We ran MACE-MPA-0 (machine-learned potential) on CdCo7O8 (P3m1) (remark: not the ground state) and found that its G_VRH is 39.70 GPa, its Young's modulus (Voigt–Reuss–Hill average) is 109.3 GPa, its elastic stiffness c11 is 206.3 GPa, its elastic stiffness c12 is 121.6 GPa, its elastic stiffness c13 is 114.9 GPa and its elastic stiffness c33 is 215.6 GPa. When 3R-NbS2 (R3m) is calculated with GFN1-xTB (tight binding) (remark: doubtful: it relaxed to a cell whose proportions differ from the given one's by over 8%), the electronic DOS in a window of about ±0.2 eV centered on the Fermi energy is 1.400 states/eV per atom and the mean magnitude of the group velocity on the Fermi surface is 1.161 10⁵ m/s. When RbLuTe2 (P6_3/mmc, hexagonal) is calculated with r2SCAN, the harmonic mean of the directional hole effective masses is 0.397 mₑ, the G_VRH is 19.11 GPa, the Young's modulus (Voigt–Reuss–Hill average) is 47.53 GPa, the elastic stiffness c11 is 56.88 GPa and the elastic stiffness c12 is 19.31 GPa. When Nd2AlNO3 (I4mm) is calculated with PBEsol, the net magnetization is 0.9 μB per atom. We ran HSE06 on Li6Cu2In (Immm, orthorhombic) (in the unit cell of Cu2Au6In) and found that its electronic DOS in a window of about ±0.2 eV centered on the Fermi energy is 0.355 states/eV per atom. We ran LDA on Co3RuNi4Si4 (P-1, triclinic) (+2% equibiaxial strain in (100)) and found that its electronic DOS in a window of about ±0.4 eV centered on the Fermi energy is 0.819 states/eV per atom. When AgAlS2 (silver thioaluminate) (P3m1, trigonal) is calculated with PET-OMat-S (machine-learned potential), the volume per atom is 19 Å³/atom. Experiment gives it a volume of 18.14 Å³/atom (diffraction). We ran AM05 on Cu3Ge (P63/mmc) (remark: doubtful: it includes the strain energy of another functional's geometry) and found that its heat of formation is -0.1 eV atom⁻¹. When Ga2Al2NP3 (P3m1, trigonal) is calculated with B3PW91, the theoretical E_g^dir is 1.325 eV. When LuNiZn4 (F-43m, cubic) (in the unit cell of LuRuZn4) is calculated with HISS, the theoretical electronic band gap is 0.0 eV. We ran PET-MAD-S 1.6 (machine-learned potential) on Mg2Ga2Sn3 (P-1) (remark: doubtful) and found that its volume per atom is 23 Å³/atom. We ran LDA on RhPdBi (P4/nmm, tetragonal) and found that its electronic DOS in a window of about ±0.2 eV centered on the Fermi energy is 0.529 states/eV per atom. We ran PBEsol on NbW2Al5 (P4/mmm, tetragonal) (remark: without LO-TO splitting) and found that its maximum zone-center phonon frequency (no LO-TO splitting) is 351 1/cm. We ran PBEsol on CuVO3 (Im-3, cubic) (+1.6% equibiaxial strain in (111)) and found that its electronic DOS in a window of about ±0.4 eV centered on the Fermi energy is 0.564 states/eV per atom, its strain-induced change in total energy is 4.539 meV per atom and its direction-averaged in-plane stress σ_ip (positive for tension) is 5.165 GPa. We ran r2SCAN on Pb3CdSe4 (P4/mmm, tetragonal) (ordered P4mm structure) and found that its lattice parameter a is 4.315 Å, its unit-cell edge length c is 12.04 Å, its density is 7.777 g/cm³ and its average nearest-neighbor distance ⟨d_NN⟩ is 2.914 Å. We ran PET-OMat-S (machine-learned potential) on NbPtCo2 (Amm2) and found that its G_VRH is 109.8 GPa, its Young's modulus (Voigt–Reuss–Hill average) is 282.8 GPa, its isotropic Poisson ratio (VRH) is 0.287, its longitudinal wave velocity of the polycrystalline aggregate is 5.432 km/s, its transverse sound velocity v_t of the polycrystalline aggregate is 2.968 km/s and its Debye characteristic temperature from elastic data is 413.7 K.